DFT results

Mo$_3$WS$_5$Se$_3$ (space group #156) by PBE+D3(BJ) -> lattice parameter a 3.195 Å, unit-cell parameter c 24.62 Å
palladium chromium antimonide PdCrSb$_2$, (10-10) slab, with a thickness of about 7 Å by PBEsol -> lattice parameter a 4.088 Å, b lattice parameter 5.518 Å, nearest-neighbor distance averaged over all atoms 2.672 Å, height difference Δz between the highest and lowest atoms 5.685 Å
TiSi2, (100) film, about 7 Å thick by PBEsol -> lattice parameter a 5.906 Å, b lattice parameter 5.906 Å, nearest-neighbor distance averaged over all atoms 2.456 Å, height difference Δz between the highest and lowest atoms 5.894 Å
WSiC$_2$ (space group #156), substitutional aluminum impurity at the silicon site (Al$_\text{Si}$) (site 1 of 2), 1 of 8 replaced by PBEsol -> lattice parameter a 3.122 Å, unit-cell parameter c 11.00 Å, average nearest-neighbor distance at the 4-coordinate dopant site 1.983 Å, atomic volume change ΔΩ/Ω$_0$ 1.165 %
NiAs-type vanadium monophosphide (space group #194) by PBEsol -> lattice parameter a 3.095 Å, unit-cell parameter c 6.266 Å, D$_{calc}$ 5.232 g/cm^3, nearest-neighbor distance averaged over all atoms 2.377 Å, average nearest-neighbor distance around P (CN = 6) 2.377 Å [lab value: a = 3.18, c = 6.22 Å (NiAs type), density = 5 g/cm³ (specific gravity)]
yttrium molybdenum nitride YMo$_4$N$_5$ (space group #123) by PBEsol -> lattice parameter a 7.308 Å, unit-cell parameter c 3.268 Å
LiNbO3-type lithium metatantalate, substitutional zinc impurity at the lithium site (Zn$_\text{Li}$), 1 of 14 replaced by r2SCAN -> lattice parameter a 5.149 Å, unit-cell parameter c 13.82 Å, average nearest-neighbor distance at the 6-coordinate dopant site 2.156 Å, atomic volume change ΔΩ/Ω$_0$ 0.589 %
hafnium tungsten carbide Hf$_3$W$_3$C$_5$ (space group #8), substitutional tantalum impurity at the hafnium site (Ta$_\text{Hf}$) (site 1 of 2), x_Ta = 16.7% by r2SCAN -> lattice parameter a 5.465 Å, b lattice parameter 9.442 Å, unit-cell parameter c 5.468 Å, average nearest-neighbor distance at the 5-coordinate dopant site 2.199 Å, atomic volume change ΔΩ/Ω$_0$ -1.009 %
In3P2As (space group P3m1), Si substituting for P (site 2 of 2), 1 in 8 by PBEsol -> lattice parameter a 4.201 Å, unit-cell parameter c 10.36 Å, average nearest-neighbor distance at the 4-coordinate dopant site 2.557 Å, atomic volume change ΔΩ/Ω$_0$ 0.543 %
tantalum(IV) selenide (space group #194) by PBE+D3(BJ) -> lattice parameter a 3.422 Å, unit-cell parameter c 12.67 Å, D$_{calc}$ 8.756 g/cm^3, nearest-neighbor distance averaged over all atoms 2.595 Å, average spacing between adjacent layers 6.337 Å [lab value: a = 3.43, c = 12.71 Å (2H), density = 8.66 g/cm³ (2H)]
tantalum niobium carbide TaNbC (space group #156), substitutional hafnium impurity at the niobium site (Hf$_\text{Nb}$), 1 of 9 replaced by r2SCAN -> lattice parameter a 3.128 Å, unit-cell parameter c 4.981 Å, average nearest-neighbor distance at the 3-coordinate dopant site 2.254 Å, atomic volume change ΔΩ/Ω$_0$ 0.663 %
intermetallic Li$_4$Au$_2$GaPb (space group #160), substitutional indium impurity at the lead site (In$_\text{Pb}$), 1 of 4 replaced by PBE -> lattice parameter a 4.540 Å, unit-cell parameter c 22.70 Å, average nearest-neighbor distance at the 14-coordinate dopant site 3.012 Å, atomic volume change ΔΩ/Ω$_0$ -1.075 %
SnGe3SSe3 (space group Pm) by rVV10 -> lattice parameter a 4.546 Å, b lattice parameter 3.964 Å, unit-cell parameter c 11.27 Å
scheelite-type yttrium orthoarsenate by r2SCAN -> lattice parameter a 5.005 Å, unit-cell parameter c 11.21 Å, D$_{calc}$ 5.389 g/cm^3, nearest-neighbor distance averaged over all atoms 1.811 Å, minimum interatomic distance 1.706 Å [lab value: a = 4.982, c = 11.207 Å (single crystal, single-crystal X-ray diffraction); YAsO4 (chernovite, I41/amd): density = 4.866 g/cm³ (single crystal, calculated from X-ray cell)]
intermetallic FeNiCu (space group #156) by PBEsol -> lattice parameter a 2.483 Å, unit-cell parameter c 6.151 Å, D$_{calc}$ 9.007 g/cm^3, nearest-neighbor distance averaged over all atoms 2.458 Å, minimum interatomic distance 2.446 Å
magnesium zinc oxide MgZn$_3$O$_4$ (space group #38), substitutional gallium impurity at the zinc site (Ga$_\text{Zn}$) (site 1 of 2), 1 of 12 replaced by PBE -> lattice parameter a 3.286 Å, b lattice parameter 6.559 Å, unit-cell parameter c 9.218 Å, average nearest-neighbor distance at the 4-coordinate dopant site 1.910 Å, atomic volume change ΔΩ/Ω$_0$ 0.729 %
tantalum tungsten nitride TaWN$_2$ (space group #25), substitutional oxygen impurity at the nitrogen site (O$_\text{N}$) (next to 6 Ta), 1 of 12 replaced by r2SCAN -> lattice parameter a 2.900 Å, b lattice parameter 8.681 Å, unit-cell parameter c 5.003 Å, average nearest-neighbor distance at the 6-coordinate dopant site 2.257 Å, atomic volume change ΔΩ/Ω$_0$ 0.309 %
indium gallium arsenide In$_4$Ga$_3$As$_7$ (space group #8), substitutional cadmium impurity at the gallium site (Cd$_\text{Ga}$) (site 3 of 3), 1 of 9 replaced by PBEsol -> lattice parameter a 7.263 Å, b lattice parameter 4.191 Å, unit-cell parameter c 24.03 Å, average nearest-neighbor distance at the 4-coordinate dopant site 2.630 Å, atomic volume change ΔΩ/Ω$_0$ 0.625 %
Bi2FeAlO6 (space group R3) by PBEsol (remark: not the ground state) -> lattice parameter a 5.474 Å, unit-cell parameter c 13.56 Å
NaLiH$_4$N$_2$ (space group #43) by PBEsol -> lattice parameter a 7.353 Å, b lattice parameter 8.436 Å, unit-cell parameter c 9.331 Å, D$_{calc}$ 1.423 g/cm^3, nearest-neighbor distance averaged over all atoms 1.336 Å, minimum interatomic distance 1.032 Å
SiGe (space group #8) by PBEsol -> lattice parameter a 6.809 Å, b lattice parameter 3.931 Å, unit-cell parameter c 16.19 Å
zirconium cobalt copper phosphide Zr$_2$Co$_6$Cu$_6$P$_7$ (space group #6) by PBE -> lattice parameter a 9.155 Å, b lattice parameter 3.583 Å, unit-cell parameter c 9.181 Å, ∠(a, c) of the conventional cell 119.7 deg
W$_4$Se$_7$Te (space group #8) by PBE+D3(BJ) -> lattice parameter a 26.54 Å, b lattice parameter 3.308 Å, unit-cell parameter c 5.723 Å
GaAlN2 (space group Pmc21), Mg substituting for Al, 1 in 8 by PBE -> lattice parameter a 3.191 Å, b lattice parameter 5.521 Å, unit-cell parameter c 5.164 Å, average nearest-neighbor distance at the 4-coordinate dopant site 2.057 Å, atomic volume change ΔΩ/Ω$_0$ 1.490 %
vanadium niobium carbide V$_2$NbC$_3$ (space group #164), substitutional tungsten impurity at the vanadium site (W$_\text{V}$), x_W = 12.5% by PBE -> lattice parameter a 3.047 Å, unit-cell parameter c 7.399 Å, average nearest-neighbor distance at the 6-coordinate dopant site 2.145 Å, atomic volume change ΔΩ/Ω$_0$ 1.477 %
hafnium titanium carbide HfTiC$_2$ (space group #166), substitutional magnesium impurity at the titanium site (Mg$_\text{Ti}$), 1 of 7 replaced by PBE -> lattice parameter a 3.205 Å, unit-cell parameter c 15.54 Å, average nearest-neighbor distance at the 6-coordinate dopant site 2.306 Å, atomic volume change ΔΩ/Ω$_0$ 1.154 %
Ti2AlC MAX phase (space group P63/mmc), B substituting for C, 1 in 8 by PBEsol -> lattice parameter a 3.048 Å, unit-cell parameter c 13.67 Å, average nearest-neighbor distance at the 6-coordinate dopant site 2.142 Å, atomic volume change ΔΩ/Ω$_0$ 0.916 %
marcasite-type FeP2 (space group Pnnm) by r2SCAN -> lattice parameter a 4.925 Å, b lattice parameter 5.630 Å, unit-cell parameter c 2.716 Å [lab value: a = 4.99 Å (oP6, on the paper's own axes)]
germanium (space group #194), substitutional zinc atom (Zn$_\text{Ge}$) (site 1 of 2), 1 of 36 replaced by PBEsol (remark: doubtful: the cells may differ in a second way, such as a distortion that only some of them made, so their differences needn't come from the stated change) -> lattice parameter a 2.967 Å, unit-cell parameter c 9.654 Å, average nearest-neighbor distance at the 12-coordinate dopant site 2.977 Å, atomic volume change ΔΩ/Ω$_0$ -0.334 %
titanium niobium nitride Ti$_4$NbN$_5$ (space group #166), substitutional oxygen impurity at the nitrogen site (O$_\text{N}$) (site 2 of 3), x_O = 6.67% by PBE -> lattice parameter a 3.024 Å, unit-cell parameter c 37.41 Å, average nearest-neighbor distance at the 6-coordinate dopant site 2.243 Å, atomic volume change ΔΩ/Ω$_0$ 0.460 %
W$_2$S$_3$Se (space group #25), substitutional rhenium impurity at the tungsten site (Re$_\text{W}$) (site 3 of 4), 1 of 8 replaced by r²SCAN+D3(BJ) -> lattice parameter a 3.208 Å, b lattice parameter 12.55 Å, unit-cell parameter c 5.552 Å, average nearest-neighbor distance at the 6-coordinate dopant site 2.397 Å, atomic volume change ΔΩ/Ω$_0$ -0.004 %
K$_3$B$_2$Ta$_2$NbO$_{12}$ (space group #38) by PBEsol -> lattice parameter a 3.902 Å, b lattice parameter 15.27 Å, unit-cell parameter c 8.814 Å